First-principles data

Compound  Space group  System  Functional  Remark  Result  experiment
MnBi2Te4  R-3m  +3% uniaxial strain along [11-20]  PBE+D3(BJ)  not the ground state  net spin moment 0.7 Bohr magnetons per atom  -
MoW3Se5Te3  Pm  -  B3LYP  doubtful: the step to a band edge, which was taken from another method's bands, may not hold here  theoretical min. direct gap 1.565 eV  -
MnCo2O4 (manganese cobalt oxide)  I41/amd  -  DFT-PBE  -  largest atomic spin magnetic moment 3.915 μ_B  -
D023 ZrAl3  I4/mmm  -  DFT (r2SCAN)  -  N(E) within ~0.2 eV of EF 0.253 states/eV per atom; temperature of fusion (T_fus) 1941 K  melting point = 1850 K (roughly)
Hf3SiO8  Immm  -  DFT-PBEsol  -  theoretical Eg 2.8 eV  -
scheelite-type LuVO4  I41/a  -  DFT (r2SCAN)  -  average electron effective mass 2.26 m_e  -
TaHfW2N4 (tantalum hafnium tungsten nitride)  Cm  -  PET-MAD-S 1.6 (machine-learned potential)  -  polycrystalline transverse sound velocity 3.519 km/s; elastic Debye temperature θD 527.8 K  -
1T-NiTe2  -  (0001) plane strained biaxially by -1%  PBE+D3(BJ)  without LO-TO splitting  ω_max(Γ) 226 1/cm  -
ordered Sn0.5Ge0.5O2  Cmmm  uniaxial strain ∥ [100]: +4.5%  DFT-PBEsol  doubtful  shortest Ge–neighbor distance in the first coordination shell 1.922 angstrom; maximum first-shell Ge–neighbour separation r_max 1.974 angstrom  -
CO2  Fd-3m  -  HSE06@PBE  -  theoretical min. direct gap 5.889 eV  -
MoWS2Se2  P3m1  (0001) plane strained biaxially by -1.5%  PET-MAD-S 1.6+D3(BJ) (machine-learned potential)  -  strain energy 6.997 meV atom⁻¹; average in-plane stress (σxx + σyy)/2 (tensile > 0) -3.993 GPa  -
Mo6AgS8 (molybdenum silver sulfide)  R-3  uniaxial [1-100] strain of +1.5%, laterally clamped  DFT-PBE  doubtful  N(E) within ~0.4 eV of EF 0.554 states/eV per atom  -
SrMg2FeH8 (strontium magnesium iron hydride)  P-3m1  -  PET-OMat-S (machine-learned potential)  -  E_form -0.4 eV atom⁻¹  -
ZnSe (zinc selenide)  P63/mmc  -  WC  -  N(E) within ~0.2 eV of EF 0.161 states/eV per atom; ⟨vF⟩ 3.574 10⁵ m/s  -
MnSiN2  Pna21  -0.5% biaxial strain in the (010) plane  LAK  -  theoretical Eg 2.8 eV  unstrained MnSiN2 (Pna21): band gap = 3.5 eV (powder, diffuse reflectance)
ordered Cd0.5Zn0.5F2  Cmmm  under 6 GPa  PET-MAD-S 1.6+D3(BJ) (machine-learned potential)  -  volume per atom 13 Å³ per atom  -
SnGe2Si3N8  Pm  +1% uniaxial strain along [001]  PBE+D3(BJ)  -  strain energy 0.821 meV atom⁻¹; σ_uniaxial (tensile > 0) 2.215 GPa  -
intermetallic MnFe3  P2/m  -  DFT-PBEsol  -  shortest Mn–neighbor distance in the first coordination shell 2.389 angstrom; maximum first-shell Mn–neighbour separation r_max 2.413 angstrom  -
TaWS2Se2  P-6m2  +1.6% uniaxial strain along [11-20]  DFT (LDA)  -  N(E) within ~0.2 eV of EF 0.445 states/eV per atom  -
InAlGa2O6 (indium aluminum gallium oxide)  Cm  uniaxial strain ∥ [100]: +1.2%  SevenNet-l3i5 (machine-learned potential)  -  volume per atom 12 Å³ per atom  -
intermetallic Ti3Zn  Pmm2  (001) plane strained biaxially by +0.75%  DFT-PBEsol  -  N(E) within ~0.2 eV of EF 1.039 states/eV per atom; ⟨vF⟩ 1.490 10⁵ m/s; strain energy 0.498 meV atom⁻¹; average in-plane stress (σxx + σyy)/2 (tensile > 0) 1.463 GPa  -
Hf2ZrSiO8  Cmmm  -  DFT (r2SCAN)  -  theoretical min. direct gap 3.165 eV  -
zinc-blende AlP  -  -  r2SCAN+D3(BJ)-ATM  without LO-TO splitting  ω_max(Γ) 444 1/cm  zone-centre TO phonon = 439.4 cm⁻¹ (zincblende, single crystal)
IrCoNi2Si4  Pm  +3% biaxial strain in the (001) plane  GFN1-xTB (tight binding)  doubtful: it relaxed to a cell whose proportions differ from the given one's by over 8%  volume per atom 14 Å³ per atom  -
antiperovskite PbSr3O  Pm-3m  -  DFT-PBEsol  -  volume per atom 27 Å³ per atom  volume = 27.32 Å³/atom (diffraction)
LiCoF4 (lithium cobalt fluoride)  P21/c  uniaxial strain ∥ [010]: +2%  SevenNet-l3i5 (machine-learned potential)  -  strain energy 0.408 meV atom⁻¹; σ_uniaxial (tensile > 0) 0.590 GPa  -
MgFeO2 (magnesium iron oxide)  R-3m  -  DFT (r2SCAN)  -  net spin moment 1.0 Bohr magnetons per atom  -
SnAg2CSiO7  P21/m  -  HSE06@PBE  -  theoretical Eg 3.4 eV  -
Zn2Be2S3Se  P3m1  -  HSE06@PBE  -  theoretical min. direct gap 3.127 eV  -
hexagonal BN  -  (0001) plane strained biaxially by +2%  HSE06@PBE  -  theoretical min. direct gap 4.646 eV  BN (hexagonal (layered), P63/mmc): smallest direct gap = 6.42 eV (film, 300 K, photocurrent excitation spectroscopy)
layered perovskite TiLaKO4  -  -  DFT-PBEsol  -  volume per atom 14 Å³ per atom  volume = 14.20 Å³/atom (298 K, diffraction)
CTe3O  Cm  -  DFT (LDA)  doubtful: it includes the strain energy of another functional's geometry  E_form 0.4 eV atom⁻¹  -